First-principles data

Crystal  Symmetry  System  Theory  Remark  Result  expt.
cubic LiIrIn<sub>2</sub>  Fm-3m  -  DFT (PBEsol)  -  C<sub>44</sub> 76.90 GPa; polycrystalline Poisson's ratio ν (Hill average) 0.336; polycrystalline longitudinal sound velocity 4.078 km s⁻¹; transverse wave speed c<sub>T</sub> in a polycrystalline solid 2.026 km s⁻¹; Θ<sub>D</sub> (elastic) 264.6 K  -
L12 scandium trialuminide  Pm-3m  -  DFT (PBEsol)  -  V/N 17 A^3/atom  -
D022 InPd<sub>3</sub>  -  -  r2SCAN meta-GGA  -  density of states N(E) averaged over approximately E<sub>F</sub> ± 0.2 eV 0.362 states/eV per atom; ⟨v<sub>F</sub>⟩ 7.236 10⁵ m/s; direction-averaged Drude plasma frequency 5.889 eV; in-plane Drude plasma frequency 5.588 eV; ħω_p,c 6.449 eV; orientation-averaged ρλ product 11.44 10⁻¹⁶ Ω m²  -
cubic PtMg  P2<sub>1</sub>3  -  PET-OMAD-S (machine-learned potential)  -  E<sub>f</sub> -0.7 eV per atom  formation enthalpy = -157 kJ/mol (give or take 0.022, at 298 K, by solution calorimetry)
trigonal ZrNbSi  P3m1  -  DFT (PBE)  -  V/N 20 A^3/atom  -
trigonal InAl<sub>2</sub>As<sub>3</sub>  P3m1  -  DFT (PBEsol)  -  D<sub>calc</sub> 4.428 g cm⁻³; average distance from each atom to its closest neighbor 2.482 Å; cell length a 4.111 Å; c-axis length 10.08 Å; average of the 4 shortest interatomic distances from the In site 2.590 Å  -
Nb3Sb  Pm-3n  at 3 GPa  DFT (PBEsol)  doubtful  electron-phonon resistivity at 300 K 58 micro-ohm cm  Nb3Sb (Pm-3n) at ambient pressure: resistivity = 70 μΩ cm (single crystal, 295 K, spot-welded leads)
Ga2AlP3  P3m1  -  HSE06 hybrid DFT  -  calculated minimum vertical band gap 2.926 eV  -
dolomite CaMgC<sub>2</sub>O<sub>6</sub>  -  -3% (0001) biaxial strain, out-of-plane dimension fixed  DFT (PBEsol)  doubtful  harmonic average of the effective mass of holes over crystal directions 3.516 m0  -
T2-MgAl<sub>2</sub>C<sub>2</sub>  -  -  PET-OMat-S (machine-learned potential)  -  V/N 12 A^3/atom  volume = 11.49 Å³/atom (298 K, diffraction)
cubic rubidium bromide  Fm-3m  at the lattice parameters of RbI  DFT (PBE)  -  bulk modulus B<sub>0</sub> 4 GPa  unstrained RbBr (rocksalt, Fm-3m): bulk modulus = 13.23 GPa (298 K, isothermal, from compiled elastic constants)
α-titanium  -  -  GFN1-xTB (tight binding)  -  V/N 18 A^3/atom  volume = 17.66 Å³/atom (diffraction)
cubic niobium stannide  -  +1.5% (001) biaxial strain, out-of-plane dimension fixed  DFT (PBEsol)  -  density of states N(E) averaged over approximately E<sub>F</sub> ± 0.2 eV 1.375 states/eV per atom; mean in-plane normal stress in the tension-positive convention 5.022 GPa  -
hexagonal CuAl  P6<sub>3</sub>/mmc  -  DFT (PBEsol)  -  C<sub>13</sub> 73.33 GPa; C<sub>33</sub> 269.9 GPa; C<sub>44</sub> 48.30 GPa; direction-averaged Drude plasma frequency 6.926 eV; in-plane Drude plasma frequency 6.979 eV; ħω_p,c 6.819 eV  -
orthorhombic MoPt<sub>2</sub>  Immm  -  DFT (PBEsol)  -  density of states N(E) averaged over approximately E<sub>F</sub> ± 0.2 eV 0.595 states/eV per atom; ⟨v<sub>F</sub>⟩ 5.474 10⁵ m/s; Voigt–Reuss–Hill shear modulus 156.3 GPa; Hill-averaged Young's modulus 401.0 GPa; polycrystalline Poisson's ratio ν (Hill average) 0.283; polycrystalline longitudinal sound velocity 5.340 km s⁻¹  -
MgZnO2  P4/mmm  -  GW (G0W0@PBE)  -  calculated minimum vertical band gap 4.454 eV  MgZnO2 (alloy, P63mc): band gap = 4.5 eV (film)